r2SCAN+rVV10 predicts that the (111) surface of NaLiSn2N2 (Pmc21) (remark: may be polar) has a surface energy γ of 0.9 J m-2. an optimally tuned hybrid (PBE-based) gives monoclinic CdCa2O3 (C2/m, monoclinic) a short-range HFX fraction αSR (tuned) of 24.6 % and a spatial spread of the Wannier orbital on which the hybrid functional is tuned of 1.20 Å². r2SCAN gives monoclinic Rb2Th4SbO24As5 (C2, monoclinic) an enthalpy of formation of -2.4 eV atom⁻¹. r2SCAN gives the (10-12) surface plane of hexagonal Pt4YB (P6/mmm, hexagonal) a WF of 4.6 eV. the study of adsorption in BEEF-vdW (on RPBE's structures) predicts that the (031) surface of MgPt3Sn5 (Imm2) (slab: large) has a BEEF-vdW ensemble uncertainty in the O adsorption energy of 0.57 eV, a σ(E_ads) of CO from the BEEF-vdW ensemble of 0.17 eV and a standard deviation of E_ads(O) − E_ads(CO) over the BEEF-vdW ensemble of 0.70 eV. r2SCAN+rVV10 predicts that Mg2HfTe4 (Cmmm) has an average volume per atom of 29 Å^3/atom. r2SCAN gives Mg2SbN3 (C2/m) a hydrogenic donor binding energy of 10.7 meV, an orbit radius of a donor electron in the hydrogenic model of 36.7 Å and a static dielectric constant for point-charge screening of 18.4. r2SCAN gives TcGe2 (C2/m) a net spin moment of 0.0 μ_B/atom. DD-RSH-CAM with spin-orbit coupling predicts that trigonal BaBAsO5 (P3221, trigonal) has a calculated E_gap of 8.2 eV. r2SCAN gives tetragonal iron platinum (FePt) (P4/nmm, tetragonal) a bulk modulus of 205 GPa. Experimentally, FePt (L1_0 tetragonal, P4/mmm) has a bulk modulus of 231 GPa (300 K, high-pressure synchrotron powder XRD). r2SCAN gives the (001) surface plane of monoclinic Cd6Si2As5Cl5 (C2, monoclinic) a surface energy γ of 0.2 J m-2. r2SCAN predicts that orthorhombic W2CsO6 (Cmmm, orthorhombic) has a bulk modulus of 102 GPa. r2SCAN gives rhombohedral Co3FeTi2 (R-3m, rhombohedral) a maximum atomic magnetic moment μ_max of 2.58 Bohr magnetons, a spontaneous magnetization of 0.71 T, a Fermi-level spin polarization magnitude of 45 % and a min(E_non-FM) − EFM of 76 meV per magnetic atom. r2SCAN gives Ta2CP (P63/mmc) a bulk modulus of 252 GPa. r2SCAN predicts that monoclinic FeMnYO4 (C2/m, monoclinic) has an average volume per atom of 13 Å^3/atom. r2SCAN+D4 predicts that rhombohedral Nb4S9 (R3m, rhombohedral) has an average volume per atom of 23 Å^3/atom.